{"formula": "Ba1 F7 Mo1 Zn1", "sg": "P2₁/c", "xc": "r2SCAN+U", "field gradient Vzz (Ba) [×10²¹ V/m²]": -5.29, "field gradient's asymmetry (Ba)": 0.82, "quadrupole coupling size (Ba) [MHz]": 30.2, "highest NQR line (Ba) [MHz]": 16.7, "field gradient Vzz (Zn) [×10²¹ V/m²]": -4.02, "field gradient's asymmetry (Zn)": 0.31}
{"formula": "Ag1 Ba1 Ga1 In2", "sg": "I4mm", "xc": "r²SCAN", "electrons per atom (filled shells, Ba 5p)": 6.0, "band centre from the Fermi level (filled shells, Ba 5p) [eV]": -13.70, "electrons per atom (filled shells, Ag 4d)": 9.8, "band centre from the Fermi level (filled shells, Ag 4d) [eV]": -5.10, "electrons per atom (filled shells, In 5s)": 1.2, "band centre from the Fermi level (filled shells, In 5s) [eV]": -5.33}
{"formula": "Al3 Te4", "sg": "R3̄m", "xc": "r2SCAN+rVV10", "states at Fermi level with spin-orbit coupling [per eV per atom]": 0.19}
{"formula": "H2 S2 Te1 Th2", "sg": "R3̄m", "xc": "r2SCAN shifted to the HSE06 gap with spin–orbit coupling", "refractive index at long wavelengths": 2.73, "electronic permittivity": 7.43, "refractive index at 589 nm": 2.95, "birefringence at long wavelengths": 0.048, "birefringence at 589 nm": 0.031, "Abbe number": 9.8}
{"formula": "Au1 Pd1 Zn4", "sg": "C2/m", "xc": "r²SCAN", "permittivity at 633 nm (ε1)": -14, "permittivity at 633 nm (ε2)": 12}
{"formula": "Rb3Sc2PaS6", "sg": "C2/m", "xc": "r2SCAN+rVV10", "mean Bader basin volume (Rb) [Å³]": 26.2, "mean Bader basin volume (Sc) [Å³]": 10.9, "mean Bader basin volume (Pa) [Å³]": 20.5, "mean Bader basin volume (S) [Å³]": 30.3}
{"formula": "LiTlCrO4", "sg": "P63", "xc": "r²SCAN", "volume [Å³/atom]": 16.0}
{"formula": "Fe1 Nb4 Si1", "sg": "P4/mcc", "xc": "r²SCAN", "mean Bader charge (Nb) [e]": 0.59, "mean Bader charge (Fe) [e]": -1.13, "mean Bader charge (Si) [e]": -1.24}
{"formula": "Sr3Fe2SnO9", "sg": "P-3m1", "xc": "r2SCAN+U", "states at the Fermi level per eV per atom of its element (Sr 4d)": 0.002, "states at the Fermi level per eV per atom of its element (Fe 3d)": 0.10, "states at the Fermi level per eV per atom of its element (Sn 5s)": 0.004, "states at the Fermi level per eV per atom of its element (Sn 5p)": 0.009, "states at the Fermi level per eV per atom of its element (O 2p)": 0.13}
{"formula": "Sn2 Te5", "sg": "C2/m", "xc": "r2SCAN+rVV10", "bulk modulus [GPa]": 20}
{"formula": "Cu1 F6 Fr2", "sg": "I4/mmm", "xc": "r²SCAN", "energy of formation [eV/atom]": -2.18}
{"formula": "KAg2FeV2O8", "sg": "P-3", "xc": "HSE", "sizes of the largest moments within atomic spheres (Fe) [μB]": 4.08, "experiment": "ordered moment = 3 μB (for Fe, 1.5 K, neutron powder diffraction)"}